the NiPtTe₂ (112̄0) surface (space group R3m, No. 160) (3.9 Å thick layer) was studied in PBEsol, where its ionization potential (IP) equals 5.0 eV.

Within r2SCAN+rVV10, Sb_P in a sheet of P (1/32 substitution) (remark: doubtful) is found to have an ionization potential (IP) of 6.4 eV.

the GaN (101̄0) surface (11.0 Å thick layer) was studied in HSE06@PBE, where its ionization potential (IP) equals 6.5 eV. In experiments on GaN (P63mc), the ionisation energy is 7.5 eV (p-type; sum of electron affinity and band gap).

Within LDA, the ordered In₀.₄Ga₀.₆P (112̄0) surface (space group R3m, No. 160) (5.9 Å thick layer) is found to have an ionization potential (IP) of 5.4 eV.

the CdPbSSe (112̄0) surface (space group R3m, No. 160) (8.2 Å thick layer) was studied in vdW-DF-C09, where its ionization potential (IP) equals 5.0 eV.

A nanosheet of Al₇GaS₄Se₂Te₂ was studied in PBEsol, where its ionization potential (IP) equals 5.4 eV.

the CdIn₂Se₄ (101) surface (space group I4̄2m, No. 121) (5.3 Å thick layer) was studied in HSE06@PBE, where its ionization potential (IP) equals 6.5 eV.

the AlAs₃GaIn (010) surface (space group Imm2, No. 44) (10.3 Å thick layer) was studied in SCAN, where its ionization potential (IP) equals 5.2 eV.

the MgP₂Si (010) surface (space group Pna2₁, No. 33) (12.1 Å thick layer) was studied in PBE, where its ionization potential (IP) equals 5.6 eV.

The (110) surface of half-Heusler ScNiSb (space group F-43m) (14.9 Å film) was studied in PBEsol, where its ionization potential (IP) equals 3.9 eV.

The (11-20) surface of CuPt-ordered InGaP2 (space group R3m) (6.1 Å film) was studied in HSE06@PBE, where its ionization potential (IP) equals 5.7 eV.

Within HSE06@PBE, the AlAs (110) surface (18.2 Å thick layer) is found to have an ionization potential (IP) of 5.7 eV. Experimentally, AlAs (F-43m) has an ionisation energy of 6 eV.

A nanosheet of rhombohedral Sb₂Se₃ (space group R3̄m, No. 166) (2 layers thick) was studied in LDA, where its ionization potential (IP) equals 5.5 eV. As measured, Sb2Se3 (orthorhombic, Pbnm setting, Pnma) has an ionisation energy of 5.13 eV ((100) face, XPS valence band edge and secondary electron cut-off).

Within rev-vdW-DF2, a nanosheet of MoSe₂Te₂W is found to have an ionization potential (IP) of 5.1 eV.

the ferroelectric LiO₃Ta (112̄0) surface (10.3 Å thick layer) was studied in PBE, where its ionization potential (IP) equals 6.7 eV.

Within rev-vdW-DF2, a nanosheet of MoSTe₃W (space group Pmc2₁, No. 26) (layer number N = 1) (remark: doubtful) is found to have an ionization potential (IP) of 4.8 eV.

Within PBEsol, a sheet of W2Te3S (remark: doubtful) is found to have an ionization potential (IP) of 4.1 eV.

the CdSb (001) surface (space group Pbca, No. 61) (4.4 Å thick layer) was studied in LDA, where its ionization potential (IP) equals 4.7 eV.

the ordered Ga₁.₅Al₀.₅S₃ (010) surface (space group Cm, No. 8) (7.3 Å thick layer) was studied in PBE (remark: doubtful: the cells may differ in a second way, such as a distortion that only some of them made, so their differences needn't come from the stated change), where its ionization potential (IP) equals 5.5 eV.

Within PBE, the ordered Ge₀.₅Si₀.₅O₂ (100) surface (space group P4̄2₁m, No. 113) (6.5 Å thick layer) is found to have an ionization potential (IP) of 8.3 eV.

Within HSE06, the 2H-AlP (101̄0) surface (13.5 Å thick layer) is found to have an ionization potential (IP) of 6.2 eV.

Within PBE, the RbS₂Y (112̄0) surface (space group R3̄m, No. 166) (6.1 Å thick layer) is found to have an ionization potential (IP) of 4.1 eV.

Within HSE06@PBE, the CdHg₂S₄Zn (010) surface (space group Cm, No. 8) (8.2 Å thick layer) is found to have an ionization potential (IP) of 6.5 eV.

A nanosheet of As₂Te₃ (space group C2/m, No. 12) (layer number N = 1) was studied in PBE+D3(BJ), where its ionization potential (IP) equals 4.7 eV.

A nanosheet of InS was studied in LDA, where its ionization potential (IP) equals 6.5 eV.

Within rev-vdW-DF2, a nanosheet of F₂O₂W (space group Cmcm, No. 63) (layer number N = 1) is found to have an ionization potential (IP) of 9.0 eV.

the corundum-type In₂O₃ (0001) surface (9.7 Å thick layer) was studied in r2SCAN, where its ionization potential (IP) equals 6.6 eV. In the lab, In2O3 (Ia-3) shows an ionisation energy of 8.15 eV.

the ordered Hf₀.₅Zr₀.₅O₂ (010) surface (space group P2₁/m, No. 11) (7.2 Å thick layer) was studied in LAK, where its ionization potential (IP) equals 6.3 eV.

Within LDA, the ordered In₀.₂Ga₀.₈As (100) surface (space group I4̄, No. 82) (9.1 Å thick layer) is found to have an ionization potential (IP) of 5.1 eV.

the chalcopyrite MgP₂Sn (110) surface (6.3 Å thick layer) was studied in HSE06@PBE, where its ionization potential (IP) equals 5.8 eV.

Within r2SCAN+D3(BJ), the AlAs₃In₂ (100) surface (space group I4̄m2, No. 119) (10.5 Å thick layer) is found to have an ionization potential (IP) of 5.2 eV.

A (010) film of ZrO2 (about 10 Å thick, with Se for the outermost O) was studied in HSE06@PBE, where its ionization potential (IP) equals 7.0 eV.